Computed values

Experimentally, BiTeI (P3m1) has a band gap of 0.36 eV (trigonal polar layered, optical spectroscopy). According to DD-r²SCANH, BiTeI (P3m1, trigonal) (geometry: r2SCAN-rVV10) (remark: without spin–orbit coupling, which may invert its bands) has a computed band gap of 1.8 eV. Experiment gives CsNO3 (P31) a formation enthalpy of -495 kJ/mol (hexagonal). According to vdW-DF3-opt2, CsNO3 (P3_1, trigonal) has an energy of formation of -1.2 eV per atom. According to revPBE, hexagonal close-packed Tc has an elastic constant C33 of 531 GPa, an elastic constant C44 of 116 GPa and an elastic constant C66 of 124 GPa. In experiments on CoO (Fm-3m), the ordered moment is 3.8 μB (NaCl type, for Co, extrapolated to 0 K). According to HSEsol, cubic CoO (Fm-3m, cubic) has a spin moment of Co of 2.58 μB. At the DFT-PBEsol level, nickelphosphide (Ni3P) shows a net moment of 0.0 μB per atom. At the DFT (LDA) level, CaCuP2O7 (P2_1/c, monoclinic) shows an electronic permittivity of 3.80. According to HSEsol, alpha-MnS (Fm-3m) has a computed band gap of 2.7 eV. According to DFT-PBE, Li2EuGeS4 (I-42m) has a net moment of 0.9 μB per atom. As measured, KIO3 (P1) has a static permittivity of 16.85 (298 K, at 2 MHz). At the DFT-PBE level, rhombohedral KIO3 (R3m) shows a static permittivity of 9. In the lab, Sc (P63/mmc) shows a C33 of 105.1 GPa (α, close-packed hexagonal, single crystal, 300 K), a C44 of 27.7 GPa (single crystal) and a C66 of 29.8 GPa (hcp, 300 K). At the vdW-DF3-opt2 level, α-Sc shows an elastic constant C33 of 106 GPa, an elastic constant C44 of 31.6 GPa and an elastic constant C66 of 33.5 GPa. In experiments on CdO (Fm-3m), the volume is 12.94 Å³/atom (diffraction). According to BLYP, CdO (Fm-3m) has a volume of 14 Å³ per atom. At the HSEsol level, tetragonal TlInSe2 (I4/mcm, tetragonal) shows an energy of formation of -0.6 eV per atom. Experiment gives LiCdP (F-43m) a = 6.087 Å (MgAgAs type). At the rev-vdW-DF2 level, Nowotny–Juza LiCdP shows a lattice constant a of 6.091 Å. At the DFT-PBE level, hexagonal FeGe shows an energy of formation of -0.1 eV per atom. According to revPBE, Ni3Si (Pm-3m) has a net moment of 0.0 μB per atom. According to rVV10, SrBi2O6 (P-31m) has a computed least direct gap of 1.13 eV. Experiment gives K2ZnSn2Se6 (P4/ncc) a volume of 29.55 Å³/atom (293 K, diffraction). According to LAK, K2ZnSn2Se6 (P4/ncc, tetragonal) has a volume of 31 Å³ per atom. As measured, I (Cmce) has a band gap of 1.3 eV. According to evGW0, orthorhombic I (Cmce) (on the r2SCAN+rVV10 structure) has a computed least direct gap of 2.38 eV. According to HSE06+D3, Co3O4 (Fd-3m) (remark: D3 may have made this false; the highest polar mode's) has a TO phonon at Γ of 703 cm⁻¹. Experiment gives TiPd3 (P63/mmc) a formation enthalpy of -260 kJ/mol. According to HSE06+D3, Ni3Ti-type TiPd3 has an energy of formation of -0.8 eV per atom. Experiment gives LaSb (Fm-3m) a volume of 34.17 Å³/atom (diffraction). At the BLYP level, rock-salt LaSb (Fm-3m) shows a volume of 37 Å³ per atom. According to OFR2, Ti2SnC MAX phase (P63/mmc) has a volume of 15 Å³ per atom. In the lab, Sb2O3 (Fd-3m) shows a volume of 17.17 Å³/atom (diffraction). At the hybrid DFT (HSE06) level, Sb2O3 (Fd-3m) shows a volume of 19 Å³ per atom. At the revPBE+D3 level, Ir shows a net moment of 0.0 μB per atom.